DFT results

When PtSSe (P-3m1) is calculated with sX-LDA (remark: doubtful: the gap is so narrow that the bands may be crossed or inverted), the calculated bandgap energy is 0.04 eV. We ran GLLB-SC on AsBrMgSr (P4/nmm, no. 129) and found that its calculated bandgap energy is 3.13 eV. When GeNiTi (Pnma, no. 62) (uniaxial [010] strain of +2%, laterally clamped) is calculated with HSE12s, the calculated bandgap energy is 0.00 eV. We ran DD-RSH-CAM on Zr2TiSe3H3I3 (Cm) and found that its calculated bandgap energy is 2.06 eV. When InMg₂Rh₃ (Cmmm, no. 65) (-2.25% uniaxial strain parallel to [100]) is calculated with HSE12s, the calculated bandgap energy is 0.00 eV. We ran DFT-HSE06 on ScCdGa (P-6m2) (on the lattice of ScAgGa) and found that its calculated bandgap energy is 0.00 eV. We ran DFT-r2SCAN on F₆NaRb₂Tl (R-3, no. 148) and found that its calculated bandgap energy is 4.41 eV. We ran CAM-B3LYP on ordered AlP₀.₅Sb₀.₅ (R3m, no. 160) (-3% equibiaxial strain in (10-10)) and found that its calculated bandgap energy is 3.45 eV. When Cl₂F₄ScTl (C2/m, no. 12) is calculated with CAM-B3LYP, the calculated bandgap energy is 6.38 eV. When Cd₃Mg₃S₅Te (P3m1, no. 156) is calculated with r2SCAN0, the calculated bandgap energy is 1.99 eV. We ran DFT-HSE06 on EuInLaZn (Imm2, no. 44) and found that its calculated bandgap energy is 0.00 eV. We ran DFT-HSE06 on CdPb₃STe₃ (Amm2, no. 38) and found that its calculated bandgap energy is 1.13 eV. We ran DFT (LDA) on AgAuRb₂Te₂ (P-6m2, no. 187) and found that its calculated bandgap energy is 0.00 eV. We ran r2SCAN0 on Li2ZnIn2Se4S (Cm) and found that its calculated bandgap energy is 3.35 eV. When ordered SnS₀.₅Se₀.₂₅Te₀.₂₅ (Cm, no. 8) is calculated with DFT-HSE06, the calculated bandgap energy is 0.00 eV. When ordered Mg₀.₅Zn₀.₅Se (R-3m, no. 166) (+2% equibiaxial strain in (0001)) is calculated with TASK, the calculated bandgap energy is 1.78 eV. When ordered Sr₀.₅Ca₀.₅TiO₃ (Imm2, no. 44) is calculated with WC, the calculated bandgap energy is 2.19 eV. We ran GW (G0W0@PBEsol) on Cd₃Mg₂Se₄Te₂Zn (P1, no. 1) and found that its calculated bandgap energy is 2.02 eV. When Ag2ZrSeTe2 (Cmc21) is calculated with DFT-HSE06, the calculated bandgap energy is 0.62 eV. When CoGeMn₂ (F-43m, no. 216) (-0.75% uniaxial strain parallel to [001]) is calculated with DFT-r2SCAN, the calculated bandgap energy is 0.00 eV. When CuPSiTi (P4/nmm, no. 129) is calculated with DFT (LDA), the calculated bandgap energy is 0.00 eV. We ran DFT-HSE06 on C₃Si₂Zr (Imm2, no. 44) (-1.5% uniaxial strain parallel to [010]) and found that its calculated bandgap energy is 1.18 eV. We ran DFT-PBEsol on Pb₃STe₃Zn (Amm2, no. 38) and found that its calculated bandgap energy is 0.58 eV. When PbS₂Zn (Pmn2₁, no. 31) is calculated with DFT-HSE06, the calculated bandgap energy is 2.52 eV. When S₃Se₂Sn₄Sr (Immm, no. 71) (lattice fixed to that of SrPb₄Se₂S₃) is calculated with HISS, the calculated bandgap energy is 0.82 eV. Experimentally, LaNbO4 (C2/c) has an optical gap of 4.35 eV (from a fit that allows for excitons, at an unstated temperature, by diffuse reflectance, on a powder). We ran DFT-HSE06 on LaNbO4 (I41/a) and found that its calculated bandgap energy is 5.88 eV. We ran DFT-HSE06 on NaNbO₂ (P6₃/mmc, no. 194) and found that its calculated bandgap energy is 2.29 eV. We ran PBEsol+DMFT on NbSc₂Zn (P4/mmm, no. 123) (-2.4% equibiaxial strain in (100)) and found that its calculated bandgap energy is 0.00 eV. We ran HISS on Mo6B2Ge (P312) and found that its calculated bandgap energy is 0.00 eV. When ordered Mg₀.₂₅Cd₀.₇₅Se₀.₅Te₀.₅ (Amm2, no. 38) is calculated with RS-DDH, the calculated bandgap energy is 1.80 eV. When GaIn₂P₃ (I-4m2, no. 119) is calculated with vdW-DF2, the calculated bandgap energy is 0.00 eV. We ran DFT-HSE06 on Cl₄Cs₂I₂Te (I4/mmm, no. 139) and found that its calculated bandgap energy is 2.32 eV.